LDA run on monoclinic SnGe (space group C2/m, no. 12), (010) biaxial strain, ε = +4.5% (remark: doubtful) finished: Fermi-surface average of v_F = 9.571 10⁵ m/s
vdW-DF-cx run on tetragonal MgPbO2 (space group P4mm, no. 99) finished: m_e* = 0.52 mₑ
PBEsol run on trigonal GaAlNAs (space group P3m1, no. 156), cell parameters taken from GaAlNP finished: average DOS within approximately ±0.2 eV of the Fermi level = 0.101 states/eV per atom
PW91 run on orthorhombic ScNbMo2Fe2 (space group Imm2, no. 44), uniaxial strain ∥ [010]: +0.5% finished: average DOS within approximately ±0.2 eV of the Fermi level = 1.074 states/eV per atom, E_strain = 0.241 meV per atom, uniaxial stress (+ tensile, − compressive) = 1.122 GPa
PBEsol run on monoclinic In5AlN4As2 (space group Cm, no. 8) finished: bulk modulus B_0 = 96 GPa
PBEsol run on Sc2BiAlO6 (space group Cm) finished: computed direct band gap = 2.241 eV
WC run on D019 Ti3Ga, uniaxial strain ∥ [11-20]: +1.5% finished: computed electronic band gap = 0.00 eV
revPBE+D3(BJ) run on θ-aluminum(III) oxide (space group C2/m, no. 12), (001) biaxial strain, ε = -1% finished: computed direct band gap = 5.278 eV; vs measured: unstrained Al2O3 (α, R-3c): band gap = 8.7 eV (single crystal)
PW91 run on chalcopyrite magnesium silicon nitride finished: computed direct band gap = 3.704 eV; vs measured: MgSiN2 (Pna21): smallest direct gap = 6.35 eV (film, optical transmittance)
PBEsol run on buetschliite (K2CaC2O6), uniaxial strain ∥ [1-100]: +3% (remark: without LO-TO splitting) finished: ω_max(Γ) = 1415 1/cm; vs measured: unstrained K2CaC2O6 (R-3m): highest zone-centre phonon = 1401 cm⁻¹ (Raman spectroscopy)
PBE run on orthorhombic titanium orthosilicate (space group Pnc2, no. 30), (001) biaxial strain, ε = -3% finished: maximum first-shell Si–neighbour separation r_max = 1.920 angstrom, lattice strain perpendicular to the (001) planes = 2.807 %
PET-OMat-S (machine-learned potential) run on TaNbN2 (space group P2/m) finished: average volume per atom = 11.0 Å³/atom
SCAN run on cadmium thiogallate (CdGa2S4) finished: hole effective mass (harmonic mean over directions) = 0.527 mₑ; vs measured: hole mass = 0.59 m_e (single crystal, 10 K, analysis of measured exciton spectra)
PBE run on monoclinic Ti2InCN2 (space group Cm, no. 8), uniaxial strain ∥ [100]: +1% finished: maximum first-shell C–neighbour separation r_max = 2.301 angstrom, average Poisson strain = -0.300 %
PBEsol run on tetragonal Sc3AlN4 (space group I4/mmm, no. 139), (001) biaxial strain, ε = +0.5% finished: lattice strain perpendicular to the (001) planes = -0.289 %
SCAN run on rhombohedral Hf2CN (space group R-3m, no. 166) finished: average DOS within approximately ±0.2 eV of the Fermi level = 0.217 states/eV per atom, Fermi-surface average of v_F = 9.311 10⁵ m/s
revPBE run on tetragonal BaAl2HfO6 (space group P4/mmm, no. 123), at a pressure of 2.5 GPa finished: m_e* = 0.54 mₑ
GFN1-xTB (tight binding) run on orthorhombic SiGe (space group Pmma, no. 51) finished: arithmetic mean of the Voigt and Reuss shear moduli = 39.13 GPa, Hill Young's modulus E_H = 100.5 GPa, Poisson's ratio ν_H in the Hill approximation = 0.284, empirical Vickers hardness estimate = 5.909 GPa, longitudinal sound velocity v_l (polycrystalline) = 5.984 km/s, transverse acoustic velocity v_T in polycrystalline form = 3.288 km/s
rev-vdW-DF2 run on PbSiSb2 (space group R3m) finished: a-axis lattice constant = 4.160 angstrom, lattice parameter c = 28.12 angstrom, D_calc = 5.660 g/cc, nearest-neighbor distance averaged over all atoms = 2.700 angstrom
GW (G0W0 from PBE) run on rhombohedral CsGeBr3 (space group R3m) finished: computed direct band gap = 2.437 eV
PBE run on tetragonal lead zirconate titanate 50/50 (space group P4mm, no. 99), uniaxial strain ∥ [110]: -1% finished: hole effective mass (harmonic mean over directions) = 0.581 mₑ, E_strain = 0.283 meV per atom, uniaxial stress (+ tensile, − compressive) = -0.909 GPa
PBEsol run on β-YPS finished: average volume per atom = 12.9 Å³/atom; vs measured: volume = 12.92 Å³/atom (280 K, diffraction)
PET-OMAD-S (machine-learned potential) run on cubic In3La (space group Pm-3m, no. 221) finished: heat of formation = -0.47 eV per atom; vs measured: formation enthalpy = -209 kJ/mol (AuCu3 type, 298 K, calorimetry)
LAK run on orthorhombic TaWMo (space group Fmm2, no. 42), +3% strain along the [100] axis, no transverse cell relaxation finished: computed electronic band gap = 0.00 eV
PBE run on MgSn5O6, freestanding sheet (remark: doubtful) finished: electron affinity = 1.88 eV
PBEsol run on InGaN2 (space group P3m1), at 9 GPa finished: average volume per atom = 12.7 Å³/atom
PBEsol run on tetragonal La3FeAl2O9 (space group P4/mmm, no. 123), (110) biaxial strain, ε = +1% (remark: doubtful) finished: largest on-site spin moment = 2.094 Bohr magnetons
PBE run on NiAs-type chromium(II) telluride, FM spin arrangement (remark: doubtful) finished: heat of formation = -0.02 eV per atom
PW91 run on rhombohedral ScGaN2 (space group R-3m, no. 166), (0001) biaxial strain, ε = -1% finished: computed direct band gap = 2.764 eV
MACE-MPA-0 (machine-learned potential) run on TiPdGe (space group P-62m) finished: heat of formation = -0.68 eV per atom
PBE run on orthorhombic SnBi2Te4 (space group F222, no. 22) finished: computed electronic band gap = 0.00 eV
PET-OMat-S (machine-learned potential) run on orthorhombic Ba3B2P4 (space group P212121, no. 19) finished: heat of formation = -0.71 eV per atom